Within rVV10, 1T-Sc2CCl2 in P-3m1 (remark: doubtful) is found to have a hole effective mass (harmonic mean over directions) of 0.988 mₑ.
Within HSE06+D3, ordered Zr0.5Ti0.5SeS in #10 (-0.75% (100) biaxial strain) is found to have a lattice parameter a of 6.129 Å, a lattice constant b of 3.572 Å, a c-axis length of 6.174 Å, a density ρ of 4.440 g/cm³, a mean nearest-neighbor separation of 2.486 Å and a smallest first-neighbour distance of selenium of 2.553 Å.
NaYCl2Br2 in #160 was studied in PET-OMat-S (machine-learned potential), where its elastic modulus C11 equals 35.58 GPa, its elastic modulus C12 equals 27.31 GPa, its elastic modulus C13 equals 16.63 GPa, its elastic modulus C33 equals 27.41 GPa and its elastic modulus C44 equals 9.14 GPa.
NbPtS2Se2 in #6 (1 GPa) was studied in TPSS, where its DOS within ~0.2 eV of EF equals 0.499 states/eV per atom.
Within MACE-MPA-0 (machine-learned potential), GaMnIr2 in P4/mmm is found to have an isotropic shear modulus μ (Hill approximation) of 70.49 GPa, a polycrystalline Young's modulus (Hill) of 192.7 GPa, an elastic modulus C11 of 377.6 GPa, an elastic modulus C12 of 121.9 GPa, an elastic modulus C13 of 226.3 GPa and an elastic modulus C33 of 263.6 GPa.
Within r²SCAN, Mg2CuScS4 in #25 is found to have an average volume per atom of 22 Å³ per atom.
Cd3LaZr2 in #123 (using the Mg3LaZr2 cell parameters) was studied in PBEsol, where its DOS within ~0.2 eV of EF equals 1.022 states/eV per atom.
Within PBEsol, CoSnNi6 in #123 is found to have a DOS within ~0.4 eV of EF of 1.140 states/eV per atom, a near-EF spin polarization of -50.78 % and a maximum local spin moment of 1.726 μ_B.
Au5Cu in #189 was studied in r²SCAN, where its formation energy equals 0.0 eV atom⁻¹.
Within DD-RSH-CAM, NaBaTiBiO6 in #216 (+1% (001) biaxial strain) is found to have a calculated band gap Eg of 3.0 eV.
MnAu3Ga in #11 (ferromagnetic) was studied in HSE06, where its DOS within ~0.2 eV of EF equals 0.238 states/eV per atom, its near-EF spin polarization equals -1.74 % and its maximum local spin moment equals 4.514 μ_B.
Ba7Bi3O2 in I4/mmm was studied in r²SCAN, where its DOS within ~0.4 eV of EF equals 0.462 states/eV per atom.
Within vdW-DF3-opt1, C18H10F2N2O4 in #2 (1 GPa) is found to have a DOS within ~0.4 eV of EF of 0.080 states/eV per atom.
AgAl in #65 was studied in r²SCAN, where its average volume per atom equals 19 Å³ per atom. Experiment gives AgAl (R-3m) a volume of 17.18 Å³/atom (diffraction).
Within r2SCAN+rVV10, NaCl-type tin selenide is found to have an average volume per atom of 27 Å³ per atom. In the lab, it shows a volume of 27.27 Å³/atom (diffraction).
Within r²SCAN, MgPt2Ni in #123 (antiferromagnetic order between adjacent (001) planes) (remark: doubtful) is found to have an E − E(FM start) of 31.78 meV per Ni atom.
Within HSE06+BSE, C8H14O4 in P1 (+1% biaxial strain in the (010) plane, other dimensions held) is found to have a binding energy of the lowest Q = 0 exciton of 4.144 eV, an excitation energy of the lowest-lying bright excitonic state of 5.875 eV and a 589 nm refractive index with excitonic contributions included of 1.638.
Within r²SCAN, Pd5PbAs in #123 (-1.6% (001) biaxial strain) is found to have a calculated band gap Eg of 0.0 eV.
Within PBEsol, Hf2NbGa2 in #127 (remark: without LO-TO splitting) is found to have a highest optical phonon frequency at Γ of 273 cm^-1.
Within r²SCAN, Ti2Pt3Ni3 in #47 (+1% uniaxial deformation along [010], cell otherwise fixed) is found to have an E(ε) − E(0) of 1.277 meV per atom and a tension-positive uniaxial stress of 3.545 GPa.
Within MACE-MPA-0 (machine-learned potential), KCuZnO2 in #12 is found to have an average volume per atom of 16 Å³ per atom.
Within PBEsol, Ba2AlNbO6 (barium aluminum niobate) in #225 (+1% (111) biaxial strain) is found to have an E(ε) − E(0) of 2.688 meV per atom and a mean in-plane stress (negative in compression) of 3.739 GPa.
Within PBEsol, In5Ga3P8 in C2/m is found to have an isotropic shear modulus μ (Hill approximation) of 37.62 GPa, a polycrystalline Young's modulus (Hill) of 98.94 GPa, an isotropic Poisson ratio (VRH) of 0.315, a longitudinal sound velocity vl (polycrystalline) of 4.953 km s⁻¹, a transverse sound velocity vt of the polycrystalline aggregate of 2.575 km s⁻¹ and a Debye temperature (elastic) of 322.3 K.
Within r²SCAN, RaCrS2 in #129 (non-spin-polarized) is found to have a lattice parameter a of 4.517 Å, a c-axis length of 9.168 Å, a density ρ of 6.074 g/cm³ and a mean nearest-neighbor separation of 2.537 Å.